BeCN2 (space group I-4m2) by PET-OMat-S (machine-learned potential) => Voigt–Reuss–Hill shear modulus 37.51 GPa, VRH Young's modulus 101.7 GPa, c11 203.4 GPa, c12 5.71 GPa, c13 80.98 GPa, c33 450.4 GPa
La₂TiNbGe₂ (space group P-4m2), (001)-plane biaxial strain: -1% by AM05 => volume per atom 22.4 Å3/atom
B1 zinc monoxide, -1.5% [111] uniaxial strain by PET-OMat-S (machine-learned potential) => volume per atom 10.2 Å3/atom [measured: unstrained ZnO (P63mc): volume 11.90 Å³/atom (293 K, diffraction)]
ordered Hf₀.₅Zr₀.₂₅Ti₀.₂₅SSe (space group C2/m) by CAM-B3LYP => theoretical energy gap 3.38 eV
LiAgZnBr4 (space group I-4) by SevenNet-l3i5 (machine-learned potential) => bulk modulus B0 12 GPa
HfV₃C₄ (space group Pmm2) by HSE06 hybrid DFT => volume per atom 12.1 Å3/atom
Sr₄SbBiO (space group I4mm) by AM05 => theoretical direct band gap 1.009 eV
ordered Y₃MgAl₀.₅In₁.₅ (space group I4mm), with the lattice vectors of Y₆Zn₂AlIn₃ by DFT-LDA => density of states within about 0.4 eV of the Fermi energy 0.675 states/eV per atom
MgScHf (space group P3m1) by r2SCAN meta-GGA => ρ0λ within the basal plane 21.10 10⁻¹⁶ Ω m², bulk resistivity × MFP, c direction 76.65 10⁻¹⁶ Ω m²
PtIrSi (space group F-43m) by DFT-LDA (remark: without LO-TO splitting) => ω_max(Γ) 375 cm⁻¹
ordered Mg₀.₅Cd₀.₅Te (space group R3m) by HSE06 hybrid DFT => theoretical energy gap 2.16 eV
Ti₂Ru₄NiAl₃ (space group P4mm) by DFT (PBEsol) => bulk modulus B0 213 GPa